crystal	space group	case	experimental value	functional	remark	result
MgI2	P3m1	S substituting for I (site 3 of 6), 1 in 24	-	rVV10	-	computed maximum gap around the Fermi energy 2.762 eV; computed E_gap (HOMO-LUMO) 0.103 eV
lisiguangite (CuPtBiS3)	-	Cd substituting for Cu (CdCu), doped with 12.5% cadmium	-	r2SCAN+SOC	-	computed maximum gap around the Fermi energy 0.415 eV; computed E_gap (HOMO-LUMO) 0.000 eV
Ca4BiTe2I	I4/mmm, tetragonal	Sn substituting for Bi (SnBi), 1 of 4 replaced	-	DD-RSH-CAM	doubtful	computed maximum gap around the Fermi energy 0.770 eV; computed E_gap (HOMO-LUMO) 0.770 eV
M-type GdTaO4	-	Nb substituting for Gd (NbGd), 1 of 4 replaced	-	r2SCANh	-	computed maximum gap around the Fermi energy 3.238 eV; computed E_gap (HOMO-LUMO) 1.212 eV; net magnetic moment of the simulation cell (spin only) 23 Bohr magnetons; max. atomic spin moment m_s 6.942 Bohr magnetons
GaSF	-	Ge substituting for Ga (GeGa) in a sheet, 1 of 12 replaced	-	HISS	-	computed maximum gap around the Fermi energy 2.371 eV; computed E_gap (HOMO-LUMO) 1.809 eV; net magnetic moment of the simulation cell (spin only) 1 Bohr magnetons; max. atomic spin moment m_s 0.183 Bohr magnetons
In3Ga2Al2As7	P1	neutral In-on-Ga antisite (site 2 of 2), 28-atom cell	-	TPSSh	-	computed maximum gap around the Fermi energy 1.108 eV; computed E_gap (HOMO-LUMO) 1.108 eV
CoPS	Pca2_1, orthorhombic	Fe substituting for Co (FeCo), 1 of 8 replaced	undoped CoPS (pyrite-type derivative, tetragonal): band gap 0.4 eV (298 K)	DD-PBE0	-	computed maximum gap around the Fermi energy 0.540 eV; computed E_gap (HOMO-LUMO) 0.540 eV; net magnetic moment of the simulation cell (spin only) 1 Bohr magnetons; max. atomic spin moment m_s 1.118 Bohr magnetons
InNH5OF4	P-1, triclinic	neutral H vacancy defect (VH) (site 2 of 5), calculated in a cell of 24 atoms	-	HSE06	doubtful	computed maximum gap around the Fermi energy 3.999 eV
ZrPtSSe3	Pm	neutral Pt-on-Zr antisite, 24-atom cell	-	vdW-DF-cx	-	computed maximum gap around the Fermi energy 0.285 eV; computed E_gap (HOMO-LUMO) 0.285 eV
ordered MgSnP1.5As0.5	C2, monoclinic	-	-	HSE06	-	computed maximum gap around the Fermi energy 1.894 eV; computed E_gap (HOMO-LUMO) 1.894 eV
MgZn2Te3	Cmc21	neutral Zn vacancy (site 1 of 2), 24-atom cell	-	PBEsol	doubtful: it relaxed to a cell whose proportions differ from the given one's by over 8%	computed maximum gap around the Fermi energy 1.458 eV; computed E_gap (HOMO-LUMO) 0.000 eV
InSbSTe2	P1	neutral Sb-on-S antisite (6-fold site), 30-atom cell	-	HSE06+D3(BJ)	-	computed maximum gap around the Fermi energy 0.332 eV; computed E_gap (HOMO-LUMO) 0.000 eV
chalcopyrite AgGaSe2	-	Na substituting for Ga (NaGa), 1 of 10 replaced	undoped AgGaSe2 (I-42d): band gap 1.8 eV (powder, optical band gap)	HSE06	-	computed maximum gap around the Fermi energy 1.352 eV; computed E_gap (HOMO-LUMO) 0.000 eV
Mg3Ni5O8	R-3m, rhombohedral	Pt substituting for Ni (PtNi) (site 1 of 3), 1 of 10 replaced	-	r²SCAN	not the ground state	computed maximum gap around the Fermi energy 0.383 eV; computed E_gap (HOMO-LUMO) 0.383 eV
CaMg2AsSb	P3m1	neutral Mg interstitial, 45-atom cell	-	HSE06	-	computed maximum gap around the Fermi energy 0.808 eV; computed E_gap (HOMO-LUMO) 0.213 eV; net magnetic moment of the simulation cell (spin only) 0.000 Bohr magnetons; max. atomic spin moment m_s 0.000 Bohr magnetons
NaAgTl2F6	R3, rhombohedral	Cd substituting for Tl (CdTl) (6-fold site), 1 of 6 replaced	-	r2SCAN50	-	computed maximum gap around the Fermi energy 5.696 eV; computed E_gap (HOMO-LUMO) 5.696 eV; net magnetic moment of the simulation cell (spin only) 1 Bohr magnetons; max. atomic spin moment m_s 0.738 Bohr magnetons
MgGeNb2O8	Cm, monoclinic	neutral Nb vacancy defect (VNb) (site 1 of 2), calculated in a cell of 36 atoms	-	PBEsol	doubtful	computed maximum gap around the Fermi energy 2.265 eV
beta-Al2TiO5	Cmcm	In substituting for Al, 1 in 12	-	HSE06	-	computed maximum gap around the Fermi energy 4.855 eV; computed E_gap (HOMO-LUMO) 4.855 eV
CuNb2O6	P-1	Fe substituting for Cu, 1 in 4	CuNb2O6 (phase not stated): band gap 1.9 eV (powder, p-type, solution combustion synthesis, calcined at 600 C)	HSE06	not the ground state; doubtful	computed maximum gap around the Fermi energy 2.271 eV
reidite (ZrSiO4)	I41/a	As substituting for Si, 1 in 4	undoped ZrSiO4 (amorphous): band gap 6.0 eV	DD-r2SCANH	doubtful	computed maximum gap around the Fermi energy 2.821 eV
CsNaTiO3	Cmcm, orthorhombic	S substituting for O (SO) (6-fold site), 1 of 18 replaced	-	RS-DDH	-	computed maximum gap around the Fermi energy 5.462 eV; computed E_gap (HOMO-LUMO) 5.462 eV
HgP2	Cm, monoclinic	-	-	HSE06+D3(BJ)	-	computed maximum gap around the Fermi energy 0.674 eV; computed E_gap (HOMO-LUMO) 0.674 eV
BaSr2Ti3O9	P4/mmm	-	-	r²SCAN	-	computed maximum gap around the Fermi energy 2.222 eV; computed E_gap (HOMO-LUMO) 2.222 eV
MgAl2Se4	I-4	neutral Al-on-Mg antisite, 56-atom cell	-	PBEsol	-	computed maximum gap around the Fermi energy 2.434 eV; computed E_gap (HOMO-LUMO) 0.000 eV
Rh2O3(II)-type Al2O3	-	Zn substituting for Al (ZnAl), 1 of 16 replaced	undoped Al2O3 (α (corundum), R-3c): band gap 9.0 eV (approximate value)	r²SCAN	-	computed maximum gap around the Fermi energy 5.813 eV; computed E_gap (HOMO-LUMO) 0.070 eV
SrFeO6I	P312, trigonal	neutral O vacancy defect (VO), calculated in a cell of 27 atoms	-	HSE06	not the ground state; doubtful: two programs disagree under PBEsol	computed maximum gap around the Fermi energy 2.714 eV; net magnetic moment of the simulation cell (spin only) 15 Bohr magnetons; max. atomic spin moment m_s 4.131 Bohr magnetons
GeBi2S2Te2	R3m, rhombohedral	-	-	rVV10	-	computed maximum gap around the Fermi energy 0.625 eV; computed E_gap (HOMO-LUMO) 0.625 eV
ordered Cd0.8Zn0.2Te	Cm, monoclinic	-	Cd0.8Zn0.2Te (alloy, F-43m): optical gap 1.57 eV (300 K, transmission cut-on energy, optical transmission)	GW (G0W0@r2SCAN)	-	computed maximum gap around the Fermi energy 1.552 eV; computed E_gap (HOMO-LUMO) 1.552 eV
Na2Li2NpO5	Cm, monoclinic	-	-	DD-RSH-CAM	doubtful	computed maximum gap around the Fermi energy 5.869 eV
Ti3VO8	P2/m, monoclinic	-	-	M06-SX	-	computed maximum gap around the Fermi energy 3.051 eV; computed E_gap (HOMO-LUMO) 3.051 eV; max. atomic spin moment m_s 1.042 Bohr magnetons
Sr5Se4Te	I4/m	As substituting for Se, 1 in 16	-	DD-r2SCANH	doubtful	computed maximum gap around the Fermi energy 1.755 eV
Bi6MoO12	R-3	Ge substituting for Bi, 1 in 18	-	DD-r2SCANH	-	computed maximum gap around the Fermi energy 2.200 eV; computed E_gap (HOMO-LUMO) 2.200 eV; net magnetic moment of the simulation cell (spin only) 1 Bohr magnetons; max. atomic spin moment m_s 0.513 Bohr magnetons